Computed values

Within DFT (PBEsol), hexagonal cadmium sulfide(10-10) surface (14.3 Å thick film) is found to have a conduction band minimum below the vacuum level of 4.60 eV. Experimentally, CdS (P63mc) has an electron affinity of 4.5 eV.
rutile MoO2 (P42/mnm) was studied in DFT (PBEsol), where its spin polarisation near the Fermi level equals 31.55 % and its maximum site-projected spin moment equals 1.651 μB.
Within DFT (r2SCAN), the neutral lanthanum vacancy in LaRh3B2 (P6/mmm) (36-atom simulation cell) is found to have an electronic DOS in a window of about ±0.4 eV centered on the Fermi energy of 0.390 states/eV per atom.
Within DFT (PBE), orthorhombic TiNiSi(001) surface (7.0 Å thick film) is found to have an E_vac − EF of 3.93 eV.
Within r2SCAN+D3(BJ), the neutral potassium vacancy (7-fold site) in potassium monofluorophosphate (Pnma) (28-atom simulation cell) is found to have a calculated largest eigenvalue gap in the neighborhood of the Fermi level of 5.429 eV and a calculated occupied-unoccupied gap of 0.000 eV.
VFeB2(010) surface (Amm2) (6.0 Å thick film) was studied in DFT (PBE), where its electronic DOS in a window of about ±0.2 eV centered on the Fermi energy equals 0.734 states/eV per atom, its spin polarisation near the Fermi level equals 2.88 % and its maximum site-projected spin moment equals 1.882 μB.
Within DFT (PBEsol), the neutral hydrogen interstitial in hexagonal hafnium diboride (24-atom supercell, Hf-rich conditions) is found to have a formation energy E_f of 1.60 eV.
Within MACE-MPA-0 (machine-learned potential), carbon incorporated on the arsenic sublattice (site 2 of 3) in Al4As3Sb (R3m) (1/12 substitution) is found to have a substitutional energy of 2.10 eV.
beta-tin-type indium antimonide(100) surface (14.5 Å thick film) was studied in PW91, where its E_surf equals 0.33 J m⁻².
The neutral nitrogen vacancy in willemite-II silicon nitride (I-43d) (28-atom supercell, N-rich conditions) was studied in DFT (PBEsol) (remark: doubtful: it includes the strain energy of another functional's geometry), where its formation energy E_f equals 5.50 eV.
Within DFT (PBE), the neutral gallium vacancy in GaAlN2 (P3m1) (36-atom simulation cell) is found to have an average outward relaxation of the first-neighbor shell around the defect of 0.164 Å and a max. displacement of host atoms of 0.198 Å.
Cd2HfZrO6 (R3) was studied in DFT (PBE), where its incompressibility equals 136 GPa.
Within PBEsol+U, bismuth incorporated on the tungsten sublattice in 2H-tungsten diselenide (1/8 substitution) (remark: doubtful) is found to have a net μ_spin per cell of 0.002 μB and a maximum site-projected spin moment of 0.000 μB.
Within PBE+D3(BJ), the (11-20) surface of MgZn3O4 (P3m1) (6.5 Å film) (remark: doubtful: it includes the strain energy of another functional's geometry) is found to have an E_surf of 1.53 J m⁻².
Within MACE-MPA-0 (machine-learned potential), ScV4N5 (P4/mmm) is found to have an elastic constant C11 of 68.15 GPa, an elastic constant C12 of 170.1 GPa, an elastic constant C13 of 87.49 GPa, an elastic constant C33 of 230.3 GPa and an elastic constant C44 of 7.71 GPa.
Within PBE+D4, a freestanding sheet of Sb2SeTe2 (R3m) (number of layers: 2) (remark: doubtful) is found to have a conduction band minimum below the vacuum level of 4.41 eV.
Within r2SCAN+D3(BJ), the (100) surface of Ga2Te5 (I4/m) (3.9 Å film) is found to have an E_vac − EF of 5.78 eV.
The neutral gallium vacancy (site 1 of 2) in ScGaN2 (Imma) (32-atom simulation cell) was studied in DFT (LDA), where its calculated largest eigenvalue gap in the neighborhood of the Fermi level equals 0.835 eV and its calculated occupied-unoccupied gap equals 0.000 eV.
GeSnC2 (R3m) was studied in DFT (PBE), where its unit-cell edge length a equals 3.423 Å, its lattice constant c equals 17.52 Å, its calculated density equals 6.035 g/cm³, its ⟨dNN⟩ equals 1.842 Å and its smallest interatomic separation equals 1.547 Å.
Within SevenNet-l3i5+D3(BJ) (machine-learned potential), CdGeCl6 (R3) is found to have an elastic constant C44 of 4.13 GPa and a Hill-averaged Poisson ratio of 0.289.
Cs3AgO (P63/mmc) was studied in DFT (LDA), where its formation energy from the elements equals -0.66 eV/atom.
Within SevenNet-l3i5 (machine-learned potential), Ca3La3CdPb (R-3m) is found to have an average volume per atom of 33.3 Å³ per atom.
monoclinic dicopper tin trisulfide(010) surface (5.8 Å thick film) was studied in DFT (PBE), where its ionization potential (IP) equals 4.92 eV. Experimentally, Cu2SnS3 (Cc) has an ionisation energy of 5.18 eV (powder, photoemission yield spectroscopy).
Within PBE+D3(BJ), In2Ga2PAs3 (R3m) is found to have a calculated occupied-unoccupied gap of 0.000 eV.